{"formula": "monoclinic WO3", "sg": "P21/c", "xc": "r2SCAN", "calculated smallest valence-to-conduction band gap at the same k-point [eV]": 2.082, "experiment": "smallest direct gap 3.5 eV (direct optical gap, photoelectrochemical)"}
{"formula": "K2NaCl3", "sg": "P-3m1", "case": "(0001)-plane biaxial strain: +2.4%", "xc": "WC", "calculated smallest valence-to-conduction band gap at the same k-point [eV]": 4.752}
{"formula": "TiSiO4", "sg": "Pmma", "xc": "TPSS", "calculated smallest valence-to-conduction band gap at the same k-point [eV]": 3.420}
{"formula": "CsPbBr3", "sg": "Pm-3m", "case": "at the lattice parameters of CsPbI3", "xc": "PBE0@PBE", "calculated smallest valence-to-conduction band gap at the same k-point [eV]": 3.620}
{"formula": "demicheleite-(Br) (BiSBr)", "case": "uniaxial strain ε = +2.25% along [010]", "xc": "PBE0@PBE", "calculated smallest valence-to-conduction band gap at the same k-point [eV]": 3.345, "experiment": "BiSBr (Pnma): smallest direct gap 2.25 eV (nanostructure, optical absorption)"}
{"formula": "BeTeO4", "sg": "I-4", "case": "+5.4% shear deformation between [100] and [001]", "xc": "GW (G0W0@PBE)", "calculated smallest valence-to-conduction band gap at the same k-point [eV]": 5.784}
{"formula": "Ba3ZrSn2O9", "sg": "P4/mmm", "xc": "HSE06", "calculated smallest valence-to-conduction band gap at the same k-point [eV]": 3.567}
{"formula": "AlBN2", "sg": "Pm", "case": "(001)-plane biaxial strain: -1.2%", "xc": "mBJ", "calculated smallest valence-to-conduction band gap at the same k-point [eV]": 4.119}
{"formula": "ZrSiC2", "sg": "R3m", "case": "(0001)-plane biaxial strain: +3.6%", "xc": "GW (G0W0@PBE)", "calculated smallest valence-to-conduction band gap at the same k-point [eV]": 1.539}
{"formula": "CdZnF4", "sg": "Cmmm", "case": "external pressure of 9 GPa", "xc": "PBEsol", "calculated smallest valence-to-conduction band gap at the same k-point [eV]": 2.887}
{"formula": "BN", "sg": "P-6m2", "xc": "LDA (VWN)", "calculated smallest valence-to-conduction band gap at the same k-point [eV]": 4.289, "experiment": "BN (hexagonal (h-BN), P63/mmc): smallest direct gap 6.4 eV (film, 300 K, photocurrent spectroscopy)"}
{"formula": "NaCl-type NaH", "case": "(001)-plane biaxial strain: +1%", "xc": "HSE06", "calculated smallest valence-to-conduction band gap at the same k-point [eV]": 5.726}
{"formula": "As2O5", "sg": "Fdd2", "xc": "PBE", "calculated smallest valence-to-conduction band gap at the same k-point [eV]": 2.270}
{"formula": "CuAu-ordered Ga2AsP", "sg": "P-4m2", "case": "+3% biaxial strain in the (001) plane, other dimensions held", "xc": "GW (G0W0@PBE)", "calculated smallest valence-to-conduction band gap at the same k-point [eV]": 0.707, "experiment": "GaP0.5As0.5 (alloy, F-43m): smallest direct gap 2.04 eV (polycrystal, 1e+17 carriers per cm³, 300 K, electroreflectance)"}
{"formula": "SrPbTi2O6", "sg": "I4mm", "xc": "PBEsol0", "calculated smallest valence-to-conduction band gap at the same k-point [eV]": 4.290}
{"formula": "TiMoN2O2", "sg": "C2/m", "case": "(010)-plane biaxial strain: -1%", "xc": "LDA", "calculated smallest valence-to-conduction band gap at the same k-point [eV]": 1.536}